Simulation summary

[r²SCAN+U] ZnMoF6 in R-3: average volume per atom = 13.1 Å³ per atom
[r2SCAN meta-GGA] CdBeS2 in Pna21: average volume per atom = 19.1 Å³ per atom
[r2SCAN meta-GGA] HoCoC in P42/mmc: average volume per atom = 14.9 Å³ per atom
[r2SCAN meta-GGA] NiSbSe in P213: average volume per atom = 18.9 Å³ per atom [experiment: volume = 18.79 Å³/atom (diffraction)]
[r2SCAN meta-GGA] BiZnO3 in R3: average volume per atom = 12.7 Å³ per atom
[r2SCAN meta-GGA] Sr2LaIrO6 in P21/c: average volume per atom = 14.7 Å³ per atom
[r2SCAN meta-GGA] CaSi2B2O8 in P-1: average volume per atom = 8.3 Å³ per atom [experiment: CaSi2B2O8 (Pnma): volume = 10.46 Å³/atom (diffraction)]
[r2SCAN meta-GGA] Mg2RuH4 in Cmcm: average volume per atom = 10.0 Å³ per atom [experiment: volume = 10.00 Å³/atom (diffraction)]
[r2SCAN meta-GGA] LiGaAs2O7 in C2: average volume per atom = 11.3 Å³ per atom
[r²SCAN+rVV10] Ba6Zn6ZrS14 in I4/mcm: average volume per atom = 24.2 Å³ per atom
[r2SCAN meta-GGA] Er2Sn2O7 in Fd-3m: average volume per atom = 12.5 Å³ per atom
[r2SCAN meta-GGA] Sr2(NO3)(OH)3 in P-62m: average volume per atom = 11.2 Å³ per atom [experiment: volume = 11.20 Å³/atom (293 K, diffraction)]
[r2SCAN meta-GGA] Ca3SnH2 in Cmcm: average volume per atom = 21.9 Å³ per atom [experiment: volume = 21.93 Å³/atom (296 K, diffraction)]
[r2SCAN meta-GGA] CoSn in P6/mmm: average volume per atom = 17.1 Å³ per atom
[r2SCAN meta-GGA] AgZn2BO4 in I-42m: average volume per atom = 10.4 Å³ per atom
[r2SCAN meta-GGA] LiLa4AuO8 in Cmmm: average volume per atom = 14.8 Å³ per atom [experiment: volume = 14.80 Å³/atom (diffraction)]
[r2SCAN meta-GGA] MgZn2F6 in P42/mnm: average volume per atom = 11.3 Å³ per atom
[r2SCAN meta-GGA] SrIn2F8 in C2/m: average volume per atom = 12.1 Å³ per atom
[r²SCAN+U] CoFeO(PO4) in Pnma: average volume per atom = 11.0 Å³ per atom [experiment: volume = 10.90 Å³/atom (diffraction)]
[r2SCAN meta-GGA] T′-phase Pr2CuO4: average volume per atom = 14.0 Å³ per atom [experiment: volume = 13.69 Å³/atom (diffraction)]
[r2SCAN meta-GGA] SrZnOSe in P63mc: average volume per atom = 20.7 Å³ per atom
[r2SCAN meta-GGA] SrCu2F8 in I422: average volume per atom = 14.6 Å³ per atom
[r²SCAN+rVV10] Bi2S3 in R-3m: average volume per atom = 26.2 Å³ per atom [experiment: Bi2S3 (Pnma): volume = 25.35 Å³/atom (diffraction)]
[r2SCAN meta-GGA] SrLa2PtO5 in P4/mbm: average volume per atom = 15.3 Å³ per atom
[r²SCAN+rVV10] Li2Sn(OH)6·2H2O in P21/c: average volume per atom = 7.8 Å³ per atom [experiment: volume = 8.04 Å³/atom (100 K, diffraction)]
[r2SCAN meta-GGA] LiAsF6·H2O in Imma: average volume per atom = 10.8 Å³ per atom
[r²SCAN+rVV10] BaGa2Se2S2 in Cccm: average volume per atom = 27.1 Å³ per atom
[r²SCAN+U] Y2MnFeO6 in P21/c: average volume per atom = 11.3 Å³ per atom
[r2SCAN meta-GGA] cerussite (PbCO3) in Pnma: average volume per atom = 13.5 Å³ per atom [experiment: volume = 13.54 Å³/atom (diffraction)]
[r2SCAN meta-GGA] Li2BeH4 in P21/c: average volume per atom = 8.4 Å³ per atom [experiment: volume = 8.76 Å³/atom (293 K, diffraction)]
[r2SCAN meta-GGA] NaY(BH4)4 in Cmcm: average volume per atom = 10.5 Å³ per atom
[r²SCAN+U] GaMoO3 in C2/c: average volume per atom = 13.0 Å³ per atom